Simulation summary

r2SCAN predicts that the (100) surface of SrSnP (P4/nmm) (6.5 Å film) (remark: doubtful: it includes the strain energy of another functional's geometry) has a surface energy of 0.74 J/m2. PBE+D3(BJ) gives neutral antisite Se on the W sublattice (next to 6 Se) in ordered WS0.5Se1.5 (P3m1) (cell size N_atoms = 24) (remark: doubtful) a net spin moment of the cell of 0.348 μB and a largest spin moment on one atom of 0.074 μB. LAK gives Au incorporated on the Pd sublattice in C15 Laves phase BaPd2 (1 of 16 replaced) (remark: doubtful) a density of states within about 0.4 eV of the Fermi level of 0.282 states/eV per atom. r2SCAN gives TiSiGe (F222) a density of states within about 0.4 eV of the Fermi level of 0.332 states/eV per atom. r²SCAN+D3(BJ) predicts that a sheet of BiSbSeTe2 (R3m) (1 layer) (remark: doubtful: differences from other cells or methods may come from unequal k-meshes, smearings or other settings) has a hole mass (harmonic mean over directions) of 0.302 m_e. HSE06@PBE predicts that a (010)-oriented surface of CdPbO2 (P2_1/m) (8.0 Å thick film) has an electron affinity of 2.88 eV. PBE gives a (11-20)-oriented surface of Ga2Al3Sb4As (R3m) (6.5 Å thick film) an ionization energy of 4.86 eV. TPSS gives zinc-blende Si0.5Ge0.5 a calculated widest gap near the Fermi level of 0.591 eV and a calculated gap between filled and empty levels of 0.591 eV. Experiment gives Si0.5Ge0.5 (alloy, amorphous) an optical gap of 1.43 eV (film, hydrogenated a-Si,Ge:H, about 50 at.% Ge, magnetron sputtered, Tauc plot). r2SCAN gives a neutral In-on-Nb antisite in InNbO4 (P2/c) (24-atom cell) a net spin moment of the cell of 2 μB and a largest spin moment on one atom of 0.623 μB. r2SCAN gives As incorporated on the Si sublattice in WGeSi (I4mm) (1 of 9 replaced) a density of states within about 0.4 eV of the Fermi level of 0.180 states/eV per atom. PBEsol gives L12 trinickel aluminide a formation energy of -0.44 eV/atom. In the lab, it shows a formation enthalpy of -160 kJ/mol (give or take 0.017, at room temperature, by solution calorimetry). LDA gives a (100)-oriented surface of ReGe2 (C2/m) (4.0 Å thick film) (remark: doubtful: it includes the strain energy of another functional's geometry) a surface energy of 1.88 J/m2. PET-OMat-S (machine-learned potential) gives a (010)-oriented surface of CdAs (Pbca) (3.9 Å thick film) a surface energy of 0.32 J/m2. PBEsol gives fluorite-type nickel disilicide a density of states within about 0.4 eV of the Fermi level of 0.284 states/eV per atom. r2SCAN predicts that a (11-20)-oriented surface of CoCu (P-6m2) (3.7 Å thick film) (remark: doubtful: it includes the strain energy of another functional's geometry) has a surface energy of 2.19 J/m2. r2SCAN predicts that alpha-zirconium monosilicide has a density of states within about 0.4 eV of the Fermi level of 0.280 states/eV per atom. HSE06 predicts that a (11-20)-oriented surface of YInTeSe (R3m) (8.4 Å thick film) has an electron affinity of 2.99 eV. r2SCAN gives a (100)-oriented surface of Mo2CoS4 (C2/m) (11.3 Å thick film) a surface energy of 2.52 J/m2. PBE gives the (110) surface of InAl3 (Pmmm) (9.6 Å film) a work function of 3.94 eV. PBE+D4 predicts that a (11-20)-oriented surface of calcium nitride bromide (Ca2NBr) (R-3m) (5.5 Å thick film) (remark: doubtful: it includes the strain energy of another functional's geometry) has a surface energy of 0.95 J/m2. PW91 gives a (100)-oriented surface of copper thiogallate (CuGaS2) (Pmn2_1) (7.5 Å thick film) an electron affinity of 4.04 eV. Stillinger-Weber (force field) gives Cd6Te3S2Se (Cm) a shear modulus (Hill average) of 26.09 GPa, a Young's modulus (Hill average) of 66.44 GPa, a highest zone-centre vibration of the computed cell of 353.6 cm⁻¹ and an energy of mixing from Cd6S5Se and Cd6Te5Se in the Cm structure of 21.66 meV/atom. r2SCAN gives a neutral vacant S site (site 3 of 3) in Cd2Zn2S3Se (Pm) (cell size N_atoms = 32) a mean outward shift of the defect site's first shell of neighbours of -0.277 Å and a largest shift of a host atom of 0.659 Å. r2SCAN gives Mg incorporated on the In sublattice in In2GaAlO6 (P-6m2) (Mg doping level: 25%) a net spin moment of the cell of 1 μB and a largest spin moment on one atom of 0.226 μB. r2SCAN predicts that the (100) surface of AlVO4 (I-4m2) (7.4 Å film) has an electron affinity of 6.82 eV. r2SCAN predicts that a (100)-oriented surface of LaZnSbO (P4/nmm) (4.2 Å thick film) has a surface energy of 0.66 J/m2. PBEsol predicts that antifluorite Li2S (Fm-3m) (remark: doubtful: it includes the strain energy of another functional's geometry) has a formation energy of -1.36 eV/atom. Experimentally, Li2S (Fm-3m) has a formation enthalpy of -441.4 kJ/mol (298.15 K). PBE+D3(BJ) gives WMoS2Se2 (Cm) a hole mass (harmonic mean over directions) of 0.788 m_e. optB88-vdW predicts that a (110)-oriented surface of thortveitite-type indium digermanate (16.0 Å thick film) (remark: doubtful: it includes the strain energy of another functional's geometry) has a surface energy of 1.04 J/m2. r2SCAN predicts that a (0001)-oriented surface of BaPb3 (R-3m) (22.9 Å thick film) has a work function of 3.12 eV. HSE06@PBE predicts that a (11-20)-oriented surface of KInS2 (R-3m) (7.8 Å thick film) has a calculated smallest direct gap of 3.458 eV. PBEsol gives CdSnSb2 (R3m) a lowest optical phonon at the zone centre (negative if imaginary) of 28.94 cm⁻¹.